Calculated properties

Calculations on SrMgB8 (Pmn21, no. 31) with MACE-MPA-0 (machine-learned potential) yield a formation energy of -0.05 eV per atom.

Calculations on rutile titanium dioxide (P42/mnm, no. 136) (-0.8% uniaxial deformation along [001]) with GFN1-xTB (tight binding) yield a hole mass (harmonic mean over directions) of 0.872 m_e, an energy relative to the unstrained cell of 0.482 meV/atom and a uniaxial stress, positive in tension of -2.051 GPa. When unstrained TiO2 (anatase, I41/amd) is measured, the hole mass is 0.8 m_e.

With r2SCAN meta-GGA, we obtain for NbSeTe (P-3m1, no. 164) a density of states within about 0.2 eV of the Fermi level of 0.937 states/eV per atom.

Calculations on cubic silver(I) oxide (Pn-3m, no. 224) (biaxially strained by +1.6% in the (110) plane) with r2SCAN meta-GGA (remark: without LO-TO splitting) yield a highest zone-center phonon frequency of 555 cm⁻¹. Measurements on unstrained Ag2O (Pn-3m) find a highest zone-centre phonon of 540 cm⁻¹ (powder, 300 K, far-infrared absorption).

Calculations on PZT 50/50 (P4/mmm, no. 123) (external pressure of 3 GPa) with GGA-PBEsol yield a volume of 13.0 Å³ per atom.

Calculations on alpha-NaS (P-62m) (-2% biaxial strain in the (0001) plane) with DFT-LDA yield a hole mass (harmonic mean over directions) of 0.988 m_e.

With LAK, we obtain for HfWO5 (I4mm, no. 107) (external pressure of 6 GPa) a calculated band gap of 2.23 eV.

With GGA-PBE, we obtain for rock-salt calcium telluride (remark: without LO-TO splitting) a highest zone-center phonon frequency of 150 cm⁻¹.